We ran DFT (PBEsol) on a (100)-oriented slab of WMo (about 8 Å thick) and found that its a is 3.142 Å, its cell parameter along the b axis is 6.283 Å, its mean nearest-neighbour (NN) spacing is 2.626 Å and its thickness excluding van der Waals radii is 6.078 Å. When Ti3MnCr4 in Im-3m is calculated with DFT (PBEsol), the electronic DOS in a window of about ±0.4 eV centered on the Fermi energy is 1.373 states/eV per atom and the mixing enthalpy with respect to Im-3m Ti3Cr5 and Im-3m Ti3Mn5 is 33.08 meV per atom. When the (0001) surface of Pt2AuTe3 in P-3m1 (15.3 Å film) is calculated with r2SCAN+SOC, the computed energy gap is 0.00 eV. When the point defect Co_Ni in IrRhNi2Al4 in P4/mmm (1 in 8) is calculated with DFT (PBEsol), the substitution energy E_sub is 0.14 eV. When the point defect Sn_Ti in γ-titanium aluminide in P4/mmm (1 in 16) is calculated with DFT (r2SCAN), the substitution energy E_sub is 1.08 eV. We ran DFT (PBEsol) on the point defect Ag_Mn in dimanganese boride (Mn2B) in I4/mcm (1 in 16) (remark: doubtful) and found that its electronic DOS in a window of about ±0.4 eV centered on the Fermi energy is 0.910 states/eV per atom, its spin polarisation of the electronic states near the Fermi level is 11.46 %, its total magnetic moment per cell is 5.235 μB and its highest spin magnetic moment among all atomic sites is 1.435 μB. In experiments on Li2O (Fm-3m), the volume is 8.18 Å³/atom (diffraction). We ran hybrid DFT (HSE06) on lithia (Li2O) in P42/mnm and found that its average volume per atom is 9.3 Å3/atom. When the point defect V_Ge^0 in Sr3GeSe4 in Pmn21 (32-atom cell, from the pure elements) is calculated with DFT (r2SCAN) (remark: doubtful: the cell, or its vacuum, may be too small for this result), the E_form is 1.20 eV. We ran WC on Sc6Ru5Ag (001) in Immm (20.2 Å film) (remark: doubtful: it includes the strain energy of another functional's geometry) and found that its specific surface energy is 2.27 J m-2. We ran GAM on the point defect C_i^0 in PdPtSn in P31m (27-atom cell, from the pure elements) (remark: doubtful: it includes the strain energy of another functional's geometry) and found that its E_form is 4.68 eV. We ran r2SCAN-L on Ga2NP (010) in Cm (8.8 Å film) and found that its valence band maximum below the vacuum level is 4.99 eV. When TaRuRh2 in P4/mmm is calculated with DFT-LDA, the electronic DOS in a window of about ±0.4 eV centered on the Fermi energy is 0.788 states/eV per atom. We ran HISS on FeCo5 (010) in Cmmm (21.0 Å film) (remark: doubtful: it includes the strain energy of another functional's geometry) and found that its specific surface energy is 1.51 J m-2. We ran DFT (r2SCAN) on a (001) film of FeAs (about 9 Å thick) (remark: not the ground state) and found that its net magnetic moment μ is 0.93 μB per atom. When the point defect Cu_In in indium vanadate-V (1 in 4) is calculated with r2SCAN+rVV10, the total magnetic moment per cell is 2 μB and the highest spin magnetic moment among all atomic sites is 0.954 μB. When the point defect I_Se (site 2 of 3) in ZnIn2SSe3 in P1 (1 in 15) is calculated with DFT (r2SCAN), the a is 5.748 Å, the cell parameter along the b axis is 5.739 Å, the lattice parameter c is 7.065 Å, the mean distance between the dopant and its 3 nearest neighbours is 2.922 Å and the ΔV/V (per-atom volumes) is 3.032 %. When Mg4La2PtAg (110) in Amm2 (9.7 Å film) is calculated with vdW-DF2, the electronic DOS in a window of about ±0.2 eV centered on the Fermi energy is 0.794 states/eV per atom. When CaRhAl11 in P-1 is calculated with vdW-DF3-opt1, the electronic DOS in a window of about ±0.4 eV centered on the Fermi energy is 0.369 states/eV per atom. We ran rVV10 on the point defect Mn_I^0 in Mn2GeI6 in P-31m (27-atom cell) (remark: not the ground state) and found that its total magnetic moment per cell is 32 μB and its highest spin magnetic moment among all atomic sites is 4.495 μB. We ran DFT (r2SCAN) on Ta2Al (101) in I4/mcm (9.9 Å film) and found that its mean nearest-neighbour (NN) spacing is 2.654 Å, its distance between the top and bottom atomic planes of the slab is 8.502 Å and its shortest nearest-neighbor distance is 2.576 Å. We ran DFT (r2SCAN) on Co8Si (110) in I4/mmm (5.2 Å film) and found that its specific surface energy is 2.50 J m-2. We ran DFT (PBEsol) on Mg4Pt4ZnIn3 in P-43m and found that its average volume per atom is 20.2 Å3/atom. We ran SOGGA on a (10-11)-oriented slab of MgAg3Ga3 (about 13 Å thick (on the ordered crystal's own axes)) (remark: doubtful) and found that its electronic DOS in a window of about ±0.2 eV centered on the Fermi energy is 0.270 states/eV per atom. We ran PET-OMAD-S (machine-learned potential) on Cu4C4N4SeS3 in Cm and found that its formation energy per atom is 0.18 eV atom⁻¹. When the point defect As_P^0 (site 1 of 6) in In7GaP6As2 in Pm (32-atom cell) is calculated with GAM, the computed largest gap near E_F is 0.691 eV and the computed E_LUMO − E_HOMO is 0.691 eV. We ran MACE-MPA-0 (machine-learned potential) on the point defect S_Te in 1T-hafnium ditelluride in P-3m1 (1 in 18) (remark: doubtful: it includes the strain energy of another functional's geometry) and found that its substitution energy E_sub is -1.03 eV. When the point defect Mg_Sn in Pt2Zn3Sn2 in P63/mmc (1 in 12) is calculated with hybrid DFT (HSE06), the electronic DOS in a window of about ±0.4 eV centered on the Fermi energy is 0.251 states/eV per atom. When RbNaCuP in P21/m is calculated with GW (G0W0 from HSE06), the computed energy gap is 1.70 eV. When Nb8Mn (100) in I4/mmm (19.3 Å film) is calculated with r2SCAN+rVV10, the E_vac − E_F is 3.87 eV. We ran DFT (r2SCAN) on Ga substituting for In (site 2 of 2) in AuAg15In4 in P4/mmm (1 in 8) and found that its electronic DOS in a window of about ±0.4 eV centered on the Fermi energy is 0.294 states/eV per atom. When MoCo2Al (110) in Fm-3m (6.2 Å film) is calculated with DFT (r2SCAN), the mean nearest-neighbour (NN) spacing is 2.476 Å, the distance between the top and bottom atomic planes of the slab is 4.295 Å and the shortest nearest-neighbor distance is 2.448 Å. We ran PET-MAD-S 1.6 (machine-learned potential) on the (001) surface of Sr4IrPd in C2/c (12.8 Å film) and found that its specific surface energy is 0.44 J m-2.